Simulation summary

## GeZr2S3Se3 (space group P3m1), (10-10)-plane biaxial strain: -0.75%
rVV10 results
total energy per atom referenced to zero strain: 0.593 meV per atom
avg. in-plane stress (+ = tension): -0.584 GPa

## Ca2Hf3ZrIr4 (space group C222)
PET-OMAD-S (machine-learned potential) results
ΔH_f: -0.70 eV atom⁻¹

## Ta2HfW5 (space group P-4m2)
DFT (r2SCAN) results
volume per atom: 16.8 Å3/atom

## In3Al2P2Sb3 (space group R3m), +3% biaxial strain in the (0001) plane
DFT (r2SCAN) results
lowest optical-branch frequency at the BZ center (negative for an imaginary mode): 32.14 cm^-1

## Al5N2P2As (space group R3m)
PET-OMat-S (machine-learned potential) results
volume per atom: 16.8 Å3/atom

## Zr4ZnGa (space group I422)
DFT (r2SCAN) results
cell parameter a: 6.936 Å
lattice parameter c: 5.021 Å
volumetric mass density: 6.874 g/cm^3
mean nearest-neighbour distance: 2.781 Å
Zn–neighbour distance averaged over the 2 closest atoms: 2.511 Å

## magnesium metasilicate (space group R32)
DFT (r2SCAN) results
cell parameter a: 4.836 Å
lattice parameter c: 12.78 Å
volumetric mass density: 3.864 g/cm^3
mean nearest-neighbour distance: 1.836 Å
experimental value: MgSiO3 (enstatite, Pbca): density 3.19 g/cm³ (initial density before shock)

## tungsten mononitride (space group P-62m)
DFT (r2SCAN) results
ρλ along the c-axis: 5.896 10⁻¹⁶ Ω m²

## ZrRuNiMg (space group F-43m)
hybrid DFT (HSE06) results
ΔH_f: -0.43 eV atom⁻¹

## trilithium vanadate (space group I-42m)
PET-MAD-S 1.6 (machine-learned potential) results
volume per atom: 10.5 Å3/atom
experimental value: Li3VO4 (Pmn21): volume 10.65 Å³/atom (diffraction)

## Ba3Lu2Se6 (space group I4/mmm)
DFT (r2SCAN) results
calculated E_g: 1.54 eV

## ordered Si0.25Ge0.75 (space group R3m), (0001)-plane biaxial strain: +1.5%
r²SCAN50 results
calculated E_g: 2.77 eV

## Sc2InAlN4 (space group R3m)
DFT (r2SCAN) results
electron band mass: 0.48 m0

## MgScAu2 (space group P6_3/mmc)
DFT (r2SCAN) results
calculated E_g: 0.00 eV

## ordered AlSe0.5S0.5 (space group R3m)
r²SCAN+rVV10 results
electron band mass: 0.49 m0

## 1T-titanium disulphide, +2.4% [1-100]/[11-20] shear strain
HSE06+D3(BJ) results
lowest optical-branch frequency at the BZ center (negative for an imaginary mode): 145.3 cm^-1